Calculated properties

Formula, Symmetry, Case, Functional, Remark, Result, expt.
sinoite (disilicon dinitride oxide), -, -3% (010) biaxial strain, PBE, doubtful, harmonic average of the effective mass of holes over crystal directions 3.606 m0; energy difference ΔE with respect to the unstrained lattice 22.31 meV/atom, -
HfW2TiSi4, Pm, -, SevenNet-0 (machine-learned potential), without LO-TO splitting, highest optical phonon frequency at Γ 397 1/cm, -
PbGeSi14, P-42m, -, PET-MAD-S 1.6 (machine-learned potential), -, volume per atom 21.3 A^3/atom, -
NiAl2, Immm, -, PBEsol, -, lowest optical-branch frequency at the BZ center (negative for an imaginary mode) 215.0 1/cm, -
GeBiGaTe4, P2, -, PET-OMAD-S (machine-learned potential), -, ΔH_f -0.10 eV atom⁻¹, -
TiTa2NbC4, P2/m, -, r²SCAN+rVV10, doubtful: it includes the strain energy of another functional's geometry, ΔH_f -0.85 eV atom⁻¹, -
BP (boron phosphide), P63/mmc, -, rev-vdW-DF2, without LO-TO splitting, highest optical phonon frequency at Γ 961 1/cm, "BP (zinc blende, F-43m): highest zone-centre phonon = 794 cm⁻¹ (300 K, Raman scattering)"
TiNi2Zn, Pmmm, -, optB88-vdW, -, density of electronic states g(E) within roughly 0.2 eV on either side of the Fermi level 0.813 states/eV per atom; average v_F 3.182 10⁵ m/s; arithmetic mean of the Voigt and Reuss shear moduli 58.01 GPa; Young's modulus E in the Hill approximation 156.7 GPa; Voigt-Reuss-Hill Poisson ratio ν_VRH 0.351; longitudinal sound speed in the polycrystalline material 5.762 km s⁻¹, -
FeZn2F6, P42/mnm, -, r2SCAN, -, magnetization M 0.45 μ_B/atom, -
NaBrF, I4/mmm, at 1.5 GPa, GW (G0W0 from PBE), -, calculated smallest direct gap 3.676 eV, -
CoAl7, Pmmm, +0.5% (001) biaxial strain, SevenNet-l3i5 (machine-learned potential), doubtful: it relaxed to a cell whose proportions differ from the given one's by over 8%, volume per atom 15.1 A^3/atom, -
K2GeBr6, Fm-3m, -, PBE, -, volume per atom 33.0 A^3/atom, -
TaNbSe2Te2, P3m1, -, optB88-vdW, -, volume per atom 25.8 A^3/atom, -
ScHg2Se3F, P-6m2, -, PBE, doubtful: it includes the strain energy of another functional's geometry, ΔH_f -1.02 eV atom⁻¹, -
beta-InSe, P63/mmc, +0.8% biaxial strain in the (0001) plane, PBE+D3(BJ), -, cell length a 4.065 Å; unit cell dimension c 16.68 Å; ρ 5.390 g/cc; mean distance to the closest neighbouring atom 2.669 Å; distance from selenium to the closest atom in its first coordination shell 2.669 Å; d_max from Se to its first coordination shell 2.669 Å, "unstrained InSe (P63/mmc): a = 4, c = 16.62 Å (powder, X-ray diffraction); unstrained InSe (hexagonal, P63/mmc): density = 5.55 g/cm³"
alpha-quartz silicon dioxide, -, -, r2SCAN, -, volume per atom 12.6 A^3/atom, volume = 12.56 Å³/atom (diffraction)